Calculated properties

rhombohedral NiPt in R-3m, #166, (10-10) face, film thickness 3.9 Å; EAM (force field); surface energy σ: 2.66 J/m2
Cd2SbPS6, neutral sulfur vacancy (3-fold site) in a sheet, 30-atom host supercell; GGA-PBEsol (remark: doubtful); conduction band minimum below the vacuum level: 4.52 eV
Sn2SiGeO8 in Pm; GGA-PBEsol; E_form: -1.94 eV per atom
trigonal HfNbN2 in P-3m1, #164, (11-20) face, film thickness 4.5 Å; PET-OMat-S (machine-learned potential); surface energy σ: 2.06 J/m2
Cu3Al in Pmmn, (001) surface, 4.6 Å film; GGA-PBE (remark: doubtful); average DOS within approximately ±0.2 eV of the Fermi level: 0.367 states/eV per atom
orthorhombic TaW2 in Fmmm, #69, (001) face, film thickness 6.8 Å; GGA-PBEsol; work function Φ: 4.95 eV
cubic rhodium in Fm-3m, #225, (110) face, film thickness 13.4 Å; GGA-PBEsol; average DOS within approximately ±0.2 eV of the Fermi level: 1.509 states/eV per atom
monoclinic ZrPtSe2Te2 in Pm, #6; GGA-PBEsol (remark: doubtful: it includes the strain energy of another functional's geometry); E_form: -0.79 eV per atom
orthorhombic TiMo in Cmmm, #65, (010) face, film thickness 11.6 Å; revPBE; theoretical energy gap: 0.00 eV
Y2C2IBr, sheet; GGA-PBE (remark: doubtful: it includes the strain energy of another functional's geometry); E_form: -1.08 eV per atom
rhombohedral SnZnS2 in R3m, #160, nanosheet, 2 monolayers; DFT-LDA (remark: doubtful); ionization potential (IP): 5.66 eV
B11 TiCu, (100) face, film thickness 6.2 Å; GGA-PBE; surface energy σ: 2.01 J/m2
orthorhombic GaAl2Sb2As in Imm2, #44, (100) face, film thickness 4.3 Å; r²SCAN+D3(BJ) (remark: doubtful: it includes the strain energy of another functional's geometry); surface energy σ: 0.63 J/m2
monoclinic Cd2Hg6SSeTe6 in Pm, #6; GGA-PBE; Cd8SSeTe6–Hg8SSeTe6 mixing energy (Pmm2 endmembers as reference): 2.671 meV/atom
tetragonal PbSnSe2 in P4/nmm, #129, (100) face, film thickness 8.7 Å; GGA-PBE; nearest-neighbor distance averaged over all atoms: 2.836 angstrom; film thickness (nucleus to nucleus): 6.577 angstrom; shortest nearest-neighbor distance: 2.805 angstrom
monoclinic ScAlN2 in C2/m, #12, lead replacing aluminum (site 2 of 2), site fraction 1/6; GGA-PBE; a-axis lattice constant: 16.49 angstrom; unit cell dimension b: 3.122 angstrom; lattice parameter c: 5.415 angstrom; average distance from the dopant site to its 6 nearest neighbors: 2.390 angstrom; volume change per atom: 7.850 %
orthorhombic HfTa2C3 in Immm, #71, (010) face, film thickness 6.7 Å; optB88-vdW; work function Φ: 3.58 eV
hexagonal InMnO3 in P63/mmc, #194, neutral oxygen vacancy (4-fold site), 30-atom host supercell; GGA-PBEsol (remark: not the ground state); average DOS within approximately ±0.4 eV of the Fermi level: 0.190 states/eV per atom; spin polarization near E_F: 13.59 %; net spin magnetic moment per cell: 22.79 μ_B; maximum local spin moment: 3.760 μ_B
rhombohedral Mg2SnGeO6 in R3, #146, neutral magnesium vacancy (site 1 of 2), 40-atom host supercell; GGA-PBE; net spin magnetic moment per cell: 2 μ_B; maximum local spin moment: 0.267 μ_B
cubic Mo6GaAs in Pm-3, #200, indium replacing arsenic, site fraction 1/4; GGA-PBE; a-axis lattice constant: 4.979 angstrom; average distance from the dopant site to its 12 nearest neighbors: 2.834 angstrom; volume change per atom: 1.222 %
hexagonal trivanadium tetrasulfide in P63/m, #176; PET-OMat-S (machine-learned potential); volume: 16.7 Å³/atom; vs lab value: volume = 16.91 Å³/atom (170 K, diffraction)
trigonal Sn2S2SeTe in P3m1, #156, indium replacing tin (next to 3 S and 3 Se), site fraction 1/8; PBE+D3(BJ); average DOS within approximately ±0.4 eV of the Fermi level: 0.279 states/eV per atom
HfTeO5 in Pnma; GGA-PBE; crystal density: 4.756 g cm⁻³; nearest-neighbor distance averaged over all atoms: 1.858 angstrom; a-axis lattice constant: 12.49 angstrom; unit cell dimension b: 5.870 angstrom; lattice parameter c: 7.356 angstrom; average distance between Te and its 4 nearest neighbours: 1.829 angstrom
Hf2ZrS6 in C2/m; PET-OMAD-S+D3(BJ) (machine-learned potential); B_0: 50 GPa